- orthorhombic RaAg2SnTe4 (I222, No. 23): mBJ theoretical band gap in mBJ 0.00 eV
- monoclinic palladium trichloride (C2/m, No. 12): HSE06 theoretical band gap 0.26 eV
- Ho2O3 (C2/m): PBEsol formation energy -3.66 eV/atom [measured: Ho2O3 (Ia-3): formation enthalpy -1882.4 kJ/mol (298 K)]
- monoclinic Na2HfS3 (C2/m, No. 12): HSE06 theoretical least direct gap 3.14 eV
- monoclinic PtAu2Br6 (C2/m, No. 12): HSE06 theoretical band gap 1.45 eV
- MnI2 (P-3m1): r2SCAN+U spin polarisation of a current along its best direction 0.0 %, largest altermagnetic splitting 0.00 eV, mean altermagnetic splitting 0.000 eV
- Na7V2O2Cl9 (Immm): r2SCAN+U+rVV10 formation energy -2.04 eV/atom
- cubic tin tungstate (P2_13, No. 198): r2SCANh volume 16.6 Å³/atom [measured: SnWO4 (Pnna): volume 13.65 Å³/atom (diffraction)]